Computed values

TiSn2Se6 (R-3), sheet, 1 layer / DFT (LDA) (remark: doubtful: it includes the strain energy of another functional's geometry) / E_f: -0.46 eV per atom
rock-salt NaBr (Fm-3m) / DFT (LDA) / E_f: -1.80 eV per atom [observed: formation enthalpy -361 kJ/mol (compiled standard enthalpy)]
BiSbSeTe2 (R3m) / SCAN (remark: doubtful: it includes the strain energy of another functional's geometry) / E_f: -0.19 eV per atom
TaW2 (P-3m1) / DFT-r2SCAN (remark: doubtful: it includes the strain energy of another functional's geometry) / E_f: -0.07 eV per atom
In3GaN4 (Cm) / DFT-PBEsol / E_f: -0.14 eV per atom
AgBr4Cu3 (P-43m) / DFT-PBEsol / E_f: -0.32 eV per atom
NiBiP (Pca21) / PET-OMat-S (machine-learned potential) / E_f: -0.09 eV per atom
LiAlSi (P4/nmm) / DFT-PBEsol / E_f: -0.15 eV per atom
Ba2Na3P3Sr (Amm2) / DFT-PBEsol / E_f: -0.81 eV per atom
AlCdIn2Ni4Zr2 (Amm2) / DFT-PBEsol / E_f: -0.30 eV per atom
ordered SrAl0.75Ga0.25SiH (P3m1) / DFT-r2SCAN / E_f: -0.52 eV per atom
NiP (Pbca) / PET-OMat-S (machine-learned potential) / E_f: -0.44 eV per atom
ordered HgS0.5Te0.5 (R3m) / PBE+D3 (remark: doubtful: it includes the strain energy of another functional's geometry) / E_f: -0.08 eV per atom
Au3KNa2Sb2 (R3m) / DFT-PBE / E_f: -0.38 eV per atom
HYO2 (Pmn21) / MACE-MPA-0 (machine-learned potential) / E_f: -2.79 eV per atom
Al2Ge2La (P-3m1) / DFT-PBE / E_f: -0.47 eV per atom
Se8Sn3Ti (P2/m) / PET-OMat-S (machine-learned potential) (remark: doubtful: it includes the strain energy of another functional's geometry) / E_f: -0.47 eV per atom
ordered PbSi0.5Ge0.5O3 (Cm) / PBE+D3 (remark: doubtful: it includes the strain energy of another functional's geometry) / E_f: -1.51 eV per atom
MoS4Zr (Pmmn), two-dimensional crystal, 1-layer slab / DFT (LDA) / E_f: -1.16 eV per atom
RhCuAl4 (I422) / DFT-PBE (remark: doubtful: it includes the strain energy of another functional's geometry) / E_f: -0.40 eV per atom
AsBiS6Sb2 (Cm) / DFT (LDA) (remark: doubtful: it relaxed to a cell whose proportions differ from the given one's by over 8%) / E_f: -0.26 eV per atom
ordered Sn0.25Ge0.375Si0.375 (R3m) / PET-OMat-S (machine-learned potential) / E_f: 0.11 eV per atom
HfOSe7Ta3 (Pmm2) / DFT (LDA) (remark: doubtful: it includes the strain energy of another functional's geometry) / E_f: -0.97 eV per atom
VNbAs2Br2 (Cm), sheet, 1 layer / PBE+D3(BJ) / E_f: -0.30 eV per atom